Simulation summary

When fcc iridium is calculated with GFN1-xTB (tight binding), the average volume per atom is 15 Å3/atom. In the lab, it shows a volume of 14.15 Å³/atom (diffraction).

We ran DFT-LDA on Ti₃Nb₃Ge₂Si (space group P6̄2m) and found that its average volume per atom is 16 Å3/atom.

We ran Stillinger-Weber (force field) on HgZn₄Te₅ (space group R3m) and found that its average volume per atom is 29 Å3/atom.

When Ta2SnO6 (space group C2/c) (at 5 GPa) is calculated with MACE-MPA-0 (machine-learned potential), the average volume per atom is 13 Å3/atom. In experiments on Ta2SnO6 (Cc) at ambient pressure, the volume is 12.85 Å³/atom (diffraction).

We ran EAM (force field) on Co₂CuAl₃ (space group P3m1) and found that its average volume per atom is 14 Å3/atom.

When Hf₄InGa (space group Cmmm) is calculated with PET-MAD-S 1.6 (machine-learned potential), the average volume per atom is 21 Å3/atom.

When Zr2TiCo2Si3 (space group Cmc21) is calculated with MACE-MPA-0 (machine-learned potential), the average volume per atom is 15 Å3/atom.

We ran LAK on RaBi₂O₆ (space group P3̄1m) and found that its average volume per atom is 19 Å3/atom.

We ran rVV10 on Zr4Ti4ZnAg3 (space group I4mm) and found that its average volume per atom is 19 Å3/atom.

When Hf5C4O (space group R-3m) is calculated with HISS, the average volume per atom is 12 Å3/atom.

When InGaAl10N10As2 (space group P1) (+2% uniaxial strain along [100]) is calculated with DFT (r2SCAN), the average volume per atom is 13 Å3/atom.

We ran SevenNet-l3i5 (machine-learned potential) on Pb3SiC (space group Cm) (remark: doubtful: it relaxed to a cell whose proportions differ from the given one's by over 8%) and found that its average volume per atom is 28 Å3/atom.

We ran PET-OMAD-S (machine-learned potential) on MoCu₃ (space group Fm3̄m) and found that its average volume per atom is 12 Å3/atom.

We ran MS1 on UPd₂Si₂ (space group I4/mmm) (+1.2% biaxial strain in the (001) plane) and found that its average volume per atom is 17 Å3/atom. In experiments on unstrained UPd2Si2 (I4/mmm), the volume is 17.67 Å³/atom (diffraction).

We ran DFT (PBEsol) on Hg₄CdS₃Se₂ (space group R3m) and found that its average volume per atom is 21 Å3/atom.

When Si₃GeSn₂ (space group P3m1) is calculated with DFT (PBEsol), the average volume per atom is 25 Å3/atom.

When TiSiC₂ (space group R3m) is calculated with rev-vdW-DF2, the average volume per atom is 11 Å3/atom.

We ran rev-vdW-DF2 on TaNb4C5 (space group R-3m) (at 6 GPa) and found that its average volume per atom is 11 Å3/atom.

We ran DFT (r2SCAN) on Lu₂ScAlO₆ (space group C2/m) (-3% uniaxial strain along [010]) and found that its average volume per atom is 11 Å3/atom.

When CoAu₂In₂ (space group P3m1) is calculated with PET-OMat-S (machine-learned potential), the average volume per atom is 20 Å3/atom.

When BaSrGeS₄ (space group P2₁/m) (-1.6% uniaxial strain along [100]) is calculated with hybrid DFT (HSE06), the average volume per atom is 27 Å3/atom.

We ran optPBE-vdW on SrMg₂AgSi (space group I4mm) and found that its average volume per atom is 24 Å3/atom.

We ran DFT-LDA on Co₅Fe₃ (space group Cmmm) and found that its average volume per atom is 10 Å3/atom.

When GaAlSe2 (space group P-6m2) is calculated with r²SCAN+rVV10, the average volume per atom is 25 Å3/atom.